Computed values

GeSi15C16 (I-43m, No. 217) was studied in HSE06, where its net magnetic moment μ equals 0.0 μ_B/atom.

NaAgIn2S4 (Imma, No. 74) was studied in r²SCAN, where its density ρ equals 5.01 g cm⁻³, its E_compound − E_competing phases equals 28 meV per atom and its cohesive energy Ec equals 3.38 eV per atom.

Within G₀W₀@r2SCAN, with spin-orbit coupling where it matters, at 300 K, Ni6Zr7S14 (P3, No. 143) (start: r²SCAN, carriers: electrons) is found to have a G0W0 electron density-of-states effective mass of 4.41 m₀.

Within Boltzmann equation in r2SCAN, Be2SeS (I-42d, No. 122) (temperature: 300) is found to have a directionally averaged lattice contribution to the thermal conductivity at 300 K (DFT, r2SCAN) of 55.5 W/m-K, a r2SCAN BTE phonon thermal conductivity κph in the direction of poorest heat conduction at 300 K of 52.51 W/m-K, a max-to-min anisotropy ratio of the phonon thermal conductivity at 300 K from r²SCAN BTE calculations of 1.17, an average phonon linewidth-to-frequency ratio at 300 K from the Boltzmann transport equation with r2SCAN of 0.30 % and a wave-like tunneling fraction of the lattice thermal conductivity at 300 K from the Boltzmann transport equation with r2SCAN of 0.00 %.

MgBeTe2 (I-42d, No. 122) was studied in HSE06, where its net magnetic moment μ equals 0.0 μ_B/atom.

Within r2SCANh, In2Si2O7 (Pnma, No. 62) is found to have a mean atomic volume of 12 A^3/atom. In experiments on In2Si2O7 (C2/m), the volume is 11.89 Å³/atom (300 K, diffraction).

PbCdSiSe4 (Fdd2, No. 43) was studied in r2SCAN+rVV10, where its density ρ equals 5.86 g cm⁻³, its E_compound − E_competing phases equals 8 meV per atom and its cohesive energy Ec equals 3.49 eV per atom.

Fe2O3 (C2/m, No. 12) was studied in r2SCAN+U, where its B0 equals 163 GPa. Experimentally, Fe2O3 (R-3c) has a bulk modulus of 206.6 GPa (adiabatic).

Mo5Ru(21-32) (P-3m1, No. 164) was studied in r2SCAN+rVV10, where its WF equals 4.3 eV.

Within r2SCAN+U, K2MnV2O7(102) (P-42_1m, No. 113) is found to have a surface energy γ of 0.4 J/m2.

ZrSnTe3(01-12) (R-3, No. 148) was studied in r²SCAN, where its surface energy γ equals 0.2 J/m2.

Within PBEsol, Hf7C5Cl4 (P-3m1) (wavelength: 555, thickness: 200) is found to have a CIE a* of -15, a b* of -10, a C* (CIE L*C*h) of 18, a fraction of incident solar radiation absorbed by a flat surface of 56 %, a luminous transmittance in daylight (200 nm film) of 3 % and a width of the hyperbolic energy window of 0.00 eV.